Simulation summary

r²SCAN gives tetragonal CaCuAsF [P4/nmm, No. 129] (uniaxial strain ε = +0.5% along [100]) a calculated VBM–CBM gap of 0.00 eV.
HSE06@PBE predicts that BeZnTe2 [P-4m2] has a calculated VBM–CBM gap of 2.38 eV.
AM05 gives rhombohedral HfWTi$_3$C$_5$ [R3m, No. 160] (at 6 GPa) a calculated VBM–CBM gap of 0.00 eV.
r2SCANh gives trigonal MgGeZnSe$_3$ [P3m1, No. 156] (at 1 GPa) a calculated VBM–CBM gap of 0.61 eV.
M05-2X gives triclinic C$_7$H$_5$Br$_2$NO$_2$ [P$\bar{1}$, No. 2] a calculated VBM–CBM gap of 6.41 eV.
LDA predicts that tetragonal WCoPt$_2$ [P4/mmm, No. 123] (remark: not the ground state) has a calculated VBM–CBM gap of 0.00 eV.
GGA-PBEsol gives monoclinic Ti$_3$Se$_4$ [C2/m, No. 12] (uniaxial strain ε = -0.75% along [001]) a calculated VBM–CBM gap of 0.00 eV. As measured, unstrained Ti3Se4 (C2/m) has a band gap of 0 eV (metallic, no gap).
r²SCAN predicts that orthorhombic Mg$_3$TeSe$_2$ [Immm, No. 71] (-1% biaxial strain parallel to (010)) has a calculated VBM–CBM gap of 1.36 eV.
HSE06+D3 gives SiTe [C2] (-0.5% uniaxial strain along [100]) a calculated VBM–CBM gap of 0.89 eV. Measurements on unstrained SiTe (amorphous) find an optical gap of 1.24 eV (mobility edge to mobility edge transition, pump-probe reflectivity).
MGGAC predicts that hexagonal BaNbO$_3$ [P6$_3$/mmc, No. 194] has a calculated VBM–CBM gap of 0.00 eV.
r2SCAN+rVV10 predicts that orthorhombic SnSiGe$_2$ [Amm2, No. 38] has a calculated VBM–CBM gap of 0.19 eV.
HSE predicts that AuZnGa2 [Cmcm] (on the lattice of CuZnGa2) has a calculated VBM–CBM gap of 0.00 eV.
DD-r2SCANH predicts that C3H6N10O3 [P1] (at 8 GPa) has a calculated VBM–CBM gap of 2.82 eV.
HSE gives monoclinic ZrIrSi [P2$_1$/m, No. 11] a calculated VBM–CBM gap of 0.00 eV. Measurements on ZrIrSi (Pnma) find a band gap of 0 eV (a metal, no gap).
GGA-PBEsol predicts that tetragonal Si (silicon) [P4$_2$/mnm, No. 136] has a calculated VBM–CBM gap of 1.17 eV. In experiments on Si (diamond-type), the band gap is 1.1 eV (indirect).
HSE gives orthorhombic HfZrO$_4$ (HZO) [Cmmm, No. 65] a calculated VBM–CBM gap of 5.34 eV.
TPSS predicts that orthorhombic InB$_3$N$_4$ [Amm2, No. 38] (+1.5% biaxial strain parallel to (010)) has a calculated VBM–CBM gap of 0.68 eV.
r²SCAN gives rhombohedral H$_4$SnNI$_3$ [R3, No. 146] a calculated VBM–CBM gap of 1.82 eV.
HSE06+D3 predicts that triclinic C$_6$H$_7$FO$_3$ [P1, No. 1] (at 4 GPa) has a calculated VBM–CBM gap of 6.81 eV.
HSE predicts that rhombohedral GeBi$_2$Te$_4$ [R$\bar{3}$m, No. 166] (+2% biaxial strain parallel to (10$\bar{1}$0)) has a calculated VBM–CBM gap of 1.11 eV. As measured, unstrained GeBi2Te4 (R-3m) has a band gap of 0.18 eV.
HSE predicts that trigonal Ti$_2$MoS$_2$Se$_4$ [P3m1, No. 156] has a calculated VBM–CBM gap of 0.45 eV.
HSE gives tetragonal Ba$_2$Zn$_2$AsSbF$_2$ [P4mm, No. 99] a calculated VBM–CBM gap of 0.52 eV.
AM05 gives tetragonal Rb$_2$CaBr$_2$I$_2$ [I4/mmm, No. 139] a calculated VBM–CBM gap of 3.92 eV.
HSE gives orthorhombic Ta$_3$Hf$_2$W$_3$ [Immm, No. 71] (in the Ta$_3$Nb$_2$W$_3$ lattice) a calculated VBM–CBM gap of 0.00 eV.